Computed values

crystal & symmetry & system & method & atomic volume [A^3/atom] & lab value \\
\hline
triclinic Pb$_{16}$O$_{15}$Te & P1, triclinic & non-spin-polarized & HSE06+D3 & 21.0 & - \\
orthorhombic BiSb$_2$Se$_4$ & Cmcm, orthorhombic & - & r²SCAN+rVV10 & 27.3 & - \\
tetragonal NpCoGa$_5$ & P4/mmm, tetragonal & - & DFT-r2SCAN & 17.1 & - \\
half-Heusler ZrNiSn & F-43m & - & r²SCAN+rVV10 & 18.9 & volume 18.91 Å³/atom (diffraction) \\
rhombohedral BaC$_2$O$_2$N$_2$ (barium cyanate) & R-3c, rhombohedral & - & r²SCAN+rVV10 & 13.7 & - \\
trigonal AlGeTe$_3$ & P-31m, trigonal & - & r²SCAN+rVV10 & 29.9 & - \\
triclinic Hg$_2$UO$_4$ & P-1, triclinic & non-spin-polarized & r²SCAN+rVV10 & 16.5 & - \\
rhombohedral ordered Mg$_{0.5}$Hg$_{0.5}$O & R-3m, rhombohedral & - & r²SCAN+rVV10 & 13.1 & - \\
orthorhombic Ba$_2$BiInS$_5$ & Cmc2$_1$, orthorhombic & - & DFT-HSE06 & 27.6 & volume 27.36 Å³/atom (293 K, diffraction) \\
tetragonal Ag$_{16}$GaAl$_8$B$_7$S$_{32}$ & I-4, tetragonal & - & B3LYP & 19.9 & - \\
orthorhombic IrCu$_{48}$Sn$_{15}$ & Fmm2, orthorhombic & - & DFT-r2SCAN & 13.9 & - \\
monoclinic GdTaO$_4$ (gadolinium tantalate) & P2/c, monoclinic & - & r²SCAN+rVV10 & 12.5 & volume 12.61 Å³/atom (diffraction) \\
monoclinic Th$_2$Ir$_2$Si & C2/c, monoclinic & - & DFT-r2SCAN & 21.0 & - \\
rhombohedral Ca$_2$Pt$_3$O$_8$ & R-3m, rhombohedral & - & DFT-r2SCAN & 13.2 & volume 13.13 Å³/atom (diffraction) \\
BaSb2O6 & P-31m & - & DFT-r2SCAN & 15.9 & volume 15.59 Å³/atom (294 K, diffraction) \\
hexagonal Er$_2$Rh$_9$B$_6$ & P6/mmm, hexagonal & - & DFT-r2SCAN & 13.4 & - \\
hexagonal YZn$_3$P$_3$ & P6$_3$/mmc, hexagonal & - & DFT-r2SCAN & 19.3 & - \\
cubic Be$_{32}$Se$_{31}$Br & P-43m, cubic & - & DFT-r2SCAN & 17.3 & - \\
orthorhombic BaPbGeO$_4$ & P2$_1$2$_1$2$_1$, orthorhombic & - & DFT-HSE06 & 17.6 & - \\
tetragonal Zn$_3$Sb$_2$ (trizinc diantimonide) & P4$_2$/nmc, tetragonal & - & r²SCAN+rVV10 & 24.2 & - \\
CuB31N32 & Imm2 & - & r²SCAN+rVV10 & 8.9 & - \\
monoclinic UZr$_3$N$_4$ & P2/c, monoclinic & - & DFT-r2SCAN & 12.7 & - \\
cubic Co$_3$Sn$_7$ & Im-3m, cubic & - & DFT-r2SCAN & 19.3 & - \\
K2ZnF4 & I4/mmm & - & r²SCAN+rVV10 & 15.0 & volume 15.42 Å³/atom (diffraction) \\